Formula & Symmetry & Case & Method & Result & measured \\
\hline
AlB3As2P2 & Fmm2 & - & DFT-LDA & G$_H$ 100.8 GPa; isotropic Young's modulus in the Voigt–Reuss–Hill (VRH) scheme 240.2 GPa; ω$_{max}$(Γ) of the simulation cell 715.5 cm-1; energy relative to the composition-weighted average of B$_2$AsP and Al$_2$AsP in their P-4m2 forms 176.2 meV per atom; Poisson's ratio (Voigt–Reuss–Hill average) 0.191; Vickers hardness (empirical model) 15.23 GPa & - \\
ZrTiC & Pmmn & - & DFT (r2SCAN) & atomic volume 15.3 Å^3/atom & - \\
nickel monoaluminide & Pmmn & - & PET-OMat-S (machine-learned potential) & atomic volume 12.5 Å^3/atom & NiAl (Pm-3m): volume 11.96 Å³/atom (diffraction) \\
D022 VPt3 & I4/mmm & +0.75% uniaxial strain along [110] & r2SCAN+D3(BJ) & atomic volume 14.6 Å^3/atom & unstrained VPt3 (I4/mmm): volume 14.36 Å³/atom (diffraction) \\
In$_4$AlN$_5$ & I-4m2 & - & evGW@r2SCAN & calculated minimum direct energy gap 0.714 eV & - \\
Heusler MnCo$_2$Si & - & (001) biaxial strain, ε$_∥$ = +1%, ε$_⊥$ = 0 & LAK & net magnetic moment μ 1.25 Bohr magnetons per atom & unstrained MnCo2Si (L2_1 Heusler, Fm-3m): saturation moment per atom 1.25 μB \\
RuCu$_2$Al$_3$ & P4/mmm & - & DFT-LDA & calculated band gap E$_g$ 0.00 eV & - \\
YBiO$_2$I$_2$ & P4mm & (001)-plane biaxial strain: +1% & MACE-MPA-0+D3(BJ) (machine-learned potential) & lowest optical phonon frequency at Γ (imaginary shown as negative) 39.95 cm-1 & - \\